{"compound": "tetragonal SrCuBS4", "space_group": "I-4", "method": "HSE06", "calculated direct band gap [eV]": 1.01}
{"compound": "tetragonal Be3CoSe4", "space_group": "I-42m", "method": "HSE06", "calculated direct band gap [eV]": 2.83, "calculated energy gap including spin-orbit interaction [eV]": 2.73}
{"compound": "orthorhombic strontium orthosilicate (Sr2SiO4)", "space_group": "Pnma", "method": "HSE06", "calculated direct band gap [eV]": 5.28}
{"compound": "tetragonal CaHfNi2BiSb", "space_group": "P-4m2", "method": "HSE06", "calculated direct band gap [eV]": 0.95}
{"compound": "rhombohedral Ca2ScNbO6", "space_group": "R3", "method": "HSE06", "calculated direct band gap [eV]": 5.23, "calculated energy gap including spin-orbit interaction [eV]": 5.16}
{"compound": "orthorhombic Zn7Ga24O4N26", "space_group": "Imm2", "method": "HSE06", "calculated direct band gap [eV]": 2.21}
{"compound": "orthorhombic scandium arsenate (ScAsO4)", "space_group": "Cmmm", "method": "HSE06", "calculated direct band gap [eV]": 2.71}
{"compound": "As2O5", "space_group": "Pnma", "method": "HSE06", "calculated direct band gap [eV]": 2.95, "density [g/cm^3]": 4.74, "ΔE vs. competing phases [meV atom⁻¹]": 66, "expt.": "As2O5 (amorphous): density = 4.32 g/cm³ (298 K)"}
{"compound": "NaMgBr3", "space_group": "R-3", "method": "HSE06", "calculated direct band gap [eV]": 5.46}
{"compound": "rhombohedral ordered Ba0.5Ca0.5LaOF3", "space_group": "R3m", "method": "HSE06", "calculated direct band gap [eV]": 5.87}
{"compound": "orthorhombic Ba3Bi2", "space_group": "Pnma", "method": "HSE06", "calculated direct band gap [eV]": 0.69}
{"compound": "monoclinic TeSe2", "space_group": "C2", "method": "HSE06", "calculated direct band gap [eV]": 1.25}
{"compound": "orthorhombic sulfur(IV) oxide (SO2)", "space_group": "Aea2", "method": "HSE06+D3", "calculated direct band gap [eV]": 5.03, "density [g/cm^3]": 1.96, "ΔE vs. competing phases [meV atom⁻¹]": -21, "expt.": "SO2 (phase not stated): density = 1.928 g/cm³ (82 K)"}
{"compound": "monoclinic Sr2Dy2CuAuTe3Se3", "space_group": "P2_1/m", "method": "HSE06", "remark": "4f levels left out", "calculated direct band gap [eV]": 1.22}
{"compound": "Pb4Al6O12Te", "space_group": "I-43m", "method": "HSE06", "calculated direct band gap [eV]": 3.24}
{"compound": "B8 magnesium telluride", "method": "HSE06", "calculated direct band gap [eV]": 2.73, "expt.": "MgTe (F-43m): band gap = 3.6 eV"}